DFT results

formula & space group & experimental value & theory & remark & bulk modulus K [GPa] \\
\hline
Al$_{4}$GaP$_{2}$As$_{3}$ & Cm & - & PET-OMAD-S+D3(BJ) (machine-learned potential) & - & 78 \\
Mg$_{2}$MnGaN$_{4}$ & Pmn2$_{1}$ & - & PBEsol & - & 150 \\
Zr4IrGa & I422 & - & PET-OMAD-S (machine-learned potential) & - & 117 \\
Fe$_{3}$CoNi & P4mm & - & PBEsol & - & 111 \\
Sc$_{2}$Cu$_{2}$Sn & Cmmm & - & SevenNet-0 (machine-learned potential) & - & 92 \\
Pt$_{8}$Sn & I4/mmm & - & PBEsol & - & 262 \\
Ga$_{4}$Ge$_{2}$SeS & I$\bar{4}$ & - & r2SCAN & - & 64 \\
Hf$_{5}$Zr$_{2}$N$_{7}$ & I4/mmm & - & PBEsol & - & 280 \\
RbKAg$_{2}$Cl$_{6}$ & P$\bar{1}$ & - & SevenNet-l3i5 (machine-learned potential) & doubtful: it relaxed to a cell whose proportions differ from the given one's by over 8% & 11 \\
MgCdSTe & Pmc2$_{1}$ & - & MACE-MPA-0 (machine-learned potential) & - & 42 \\
ZrTi$_{4}$ & I4/m & - & EAM (force field) & - & 98 \\
MoPt2Cu & P4/mmm & - & EAM (force field) & - & 195 \\
La3Rh2AgIn3 & P-62m & - & PBEsol & - & 86 \\
Ti$_{7}$Co$_{6}$ & R$\bar{3}$m & - & PBEsol & - & 184 \\
TiRh$_{6}$Al$_{5}$ & Cmmm & - & PBEsol & - & 213 \\
PdAu$_{2}$Zn$_{6}$ & C2/m & - & PBEsol & - & 135 \\
MgHfTiO$_{5}$ & Cmc2$_{1}$ & - & SevenNet-0 (machine-learned potential) & - & 148 \\
Ba$_{2}$Au$_{6}$Tl$_{5}$In & Pm & - & PBEsol & - & 59 \\
WMo$_{2}$Se$_{6}$ & Cm & - & MACE-MPA-0+D3(BJ) (machine-learned potential) & - & 59 \\
ScFe$_{2}$CP & Cmcm & - & PET-OMat-S (machine-learned potential) & - & 207 \\
AgSnSb & P3m1 & - & r²SCAN+rVV10 & - & 58 \\
Sc$_{6}$Sn$_{2}$N & Fm$\bar{3}$m & - & MACE-MPA-0 (machine-learned potential) & - & 83 \\
ZrO$_{2}$ & Pbcn & ZrO2 (P21/c): bulk modulus = 187 GPa (single crystal, average of single-crystal elastic constants from Brillouin scattering) & r2SCAN & - & 143 \\
CaIrP & I41md & - & PBEsol & - & 124 \\